First-principles data

| Compound | Symmetry | Case | Theory | Remark | Calculated bandgap energy [eV] | experimental value |
|---|---|---|---|---|---|---|
| PdCo5 | P-6m2 | - | DFT (LDA) | - | 0.00 | - |
| rubidium gold selenide (RbAuSe) | Cmcm | (100) in-plane biaxial strain of +2.4% | GW (G₀W₀@PBEsol) | - | 2.90 | - |
| LiGaO2 | Pna21 | - | DFT (PBE) | - | 3.19 | band gap 5.6 eV (powder, optical band gap) |
| GeBi₂Sb₂Te₇ | P3m1 | - | DFT (r2SCAN) | - | 0.43 | - |
| lithium titanium tungsten oxide (Li₂TiWO₆) | R3 | in the Li₂HfWO₆ lattice | PBEsol0 | - | 5.01 | - |
| silver indium niobium oxide (Ag₂InNbO₅) | P4mm | - | r2SCAN+rVV10 | - | 0.18 | - |
| TiMo₃S₆Se₂ | - | 2D sheet | hybrid DFT (HSE06) | doubtful: the step to a band edge, which was taken from another method's bands, may not hold here | 0.37 | - |
| sodium lutetium sulfide (NaLuS₂) | R3̄m | +3% uniaxial strain parallel to [11̄00] | TASK | - | 3.57 | - |
| PbHgSe2 | P-6m2 | at 1 GPa | DFT (PBE) | - | 0.00 | - |
| CsGeClI2 | Pmmm | - | DFT (PBE) | - | 1.83 | - |
| Pd₂Ni₃ intermetallic | I4/mmm | - | DFT (PBE) | - | 0.00 | - |
| CO₂ | C2 | (001) in-plane biaxial strain of -3% | HSE06@PBE | - | 10.21 | - |
| cadmium zinc oxide (CdZn₃O₄) | Cm | - | HSE06@PBE | - | 1.92 | CdZn3O4 (alloy, P63mc): band gap 2.46 eV (film, near-band-edge luminescence) |
| CaCdZn2O4 | Amm2 | - | hybrid DFT (HSE06) | - | 2.37 | - |
| CuIn₃As₂Se₂ | P4̄m2 | +3% uniaxial strain parallel to [110] | DFT (PBEsol) | - | 0.00 | - |
| CoAg2Al3 | P3m1 | -3% uniaxial strain along [1-100] | DFT (PBEsol) | - | 0.00 | - |
| B1 LiBr | - | pressurized to 1.5 GPa | GW (G₀W₀@PBE) | - | 7.37 | LiBr (NaCl structure, Fm-3m) at ambient pressure: band gap 7.95 eV |
| H2CdO2 | - | sheet, -2% biaxial strain in its plane | HSE06@PBE | - | 3.83 | - |
| rock-salt SnSe | Fm3̄m | (110) in-plane biaxial strain of -1.2% | rSCAN | - | 0.00 | unstrained SnSe (phase not stated): band gap 0.9 eV (indirect, bulk) |
| lithium iron selenide (Li₂FeSe₃) | C2/m | - | DFT (PBEsol) | - | 0.00 | - |
| Ru₃Pt intermetallic | P6̄m2 | (0001) in-plane biaxial strain of -1% | DFT (PBE) | - | 0.00 | - |
| lithium silver nitride (Li₇Ag₂N₃) | R3̄m | - | PBE0@PBE | - | 2.20 | - |
| hafnium zirconium nitride (Hf₅ZrN₆) | C2/m | (001) in-plane biaxial strain of -3% | WC | - | 0.00 | - |
| magnesium platinum oxide (Mg₂Pt₃O₈) | R3̄m | - | PBE0@PBE | - | 4.18 | - |
| tungsten rhenium oxide (WReO₆) | P4/mmm | +1.2% shear deformation between [001] and [100] | DFT (PBE) | - | 0.00 | - |
| zinc-blende CdS | F4̄3m | - | hybrid DFT (HSE06) | - | 1.89 | band gap 2.42 eV (sphalerite, 298 K) |
| zirconium platinum germanide (ZrPtGe) | F4̄3m | pressurized to 6 GPa | PBE0 | - | 2.40 | - |
| Si₂CGe | P6̄m2 | pressurized to 1 GPa | GFN1-xTB (tight binding) | - | 0.00 | - |
| tetragonal AgI | - | (001) in-plane biaxial strain of +3% | GFN1-xTB (tight binding) | doubtful: it relaxed to a cell whose proportions differ from the given one's by over 8% | 2.88 | unstrained AgI (phase not stated): band gap 2.8 eV (direct) |
| silver yttrium selenide (AgYSe₂) | P3m1 | - | GW (G₀W₀@PBE) | - | 1.40 | - |
| zirconium titanium oxide (ZrTiO₄) | I4̄m2 | (001) in-plane biaxial strain of +2% | hybrid DFT (HSE06) | - | 3.45 | unstrained ZrTiO4 (alloy, Pbcn): band gap 3.65 eV (diffuse reflectance at room temperature) |
| Co₃NiSiPb | P3m1 | - | r2SCAN+rVV10 | - | 0.00 | - |